DFT results

Within PET-OMAD-S (machine-learned potential), BInN2 (space group I-42d, #122) is found to have a shear modulus (Hill average) of 120.5 GPa, a Young's modulus (Hill average) of 305.9 GPa, an elastic constant C11 of 409.2 GPa, an elastic constant C12 of 132.2 GPa, an elastic constant C13 of 181.2 GPa and an elastic constant C33 of 237.9 GPa.

Within PET-OMat-S (machine-learned potential), Ge5Si (space group I-4m2, #119) is found to have a volume of 23 Å³/atom.

Within PBE+D3(BJ), GaB3N2P2 (space group Cm) (-2% biaxial strain in the (001) plane) is found to have a longest distance from B to its first shell of neighbours of 1.641 Å and a strain normal to the (001) plane of 1.047 %.

Mg2ZrHfO6 (space group P4/mmm) was studied in SevenNet-l3i5 (machine-learned potential), where its volume equals 14 Å³/atom.

CCa3Se (space group Pm-3m, #221) (on the lattice of Ca3CTe) was studied in PET-OMat-S (machine-learned potential), where its lowest optical phonon at the zone centre (negative if imaginary) equals -56.41 cm⁻¹.

Within r2SCAN, sodium manganese ruthenium oxide (Na2Mn3RuO8) (space group P6_3mc, #186) is found to have a magnetic moment of 1.1 μB/atom.

Within SevenNet-0 (machine-learned potential), O2Si (space group P6_222, #180) (+1.2% biaxial strain in the (10-10) plane) is found to have a volume of 14 Å³/atom. Experimentally, unstrained O2Si (P6222) has a volume of 13.23 Å³/atom (diffraction).

Within PBE, Hf3VCN3 (space group I4mm) (-1% biaxial strain in the (001) plane) (remark: doubtful) is found to have a computed band gap of 0.0 eV.

Within optB86b-vdW, the Ti-Ga-Al compound Ti4GaAl3 (space group Pmmm, #47) is found to have a computed band gap of 0.0 eV.

Within PBE+D3(BJ), Al2B3GaN6 (space group Amm2, #38) (at 1 GPa) is found to have a longest distance from B to its first shell of neighbours of 1.672 Å and a change in volume of -3.015 %.

barium bromide (BaBr2) (space group Fm-3m, #225) (on the lattice of BaCl2) was studied in HSE06@PBE, where its computed smallest direct gap equals 5.830 eV.

tungsten tin silicide (W5SnSi9) (space group Fmm2, #42) was studied in PET-OMat-S (machine-learned potential), where its formation energy equals -0.2 eV/atom.

the Li-Mg-Au-Sn compound LiMgAuSn (space group F-43m, #216) was studied in PBEsol, where its lattice constant a equals 6.599 Å, its density equals 8.018 g/cm³ and its mean distance to the nearest neighbour equals 2.857 Å. In the lab, LiMgAuSn (F-43m) shows a = 6.465 Å (diffraction).

Within PBEsol, platinum silicide (Pt7Si4) (space group Imm2, #44) (-0.5% biaxial strain in the (100) plane) is found to have a longest distance from Pt to its first shell of neighbours of 2.951 Å and a strain normal to the (100) plane of 0.768 %.

Within PBE+D3(BJ), Al6N5P (space group P-6m2, #187) is found to have a density of 2.210 g/cm³, a mean distance to the nearest neighbour of 1.904 Å, a lattice constant a of 3.298 Å, a lattice constant c of 20.97 Å and a mean distance from the Al site to its 3 nearest neighbours of 1.904 Å.

Within PET-OMat-S (machine-learned potential), lanthanum antimonide (La2Sb) (space group I4/mmm, #139) (-2% biaxial strain in the (001) plane) is found to have a volume of 32 Å³/atom. When unstrained La2Sb (I4/mmm) is measured, the volume is 32.32 Å³/atom (diffraction).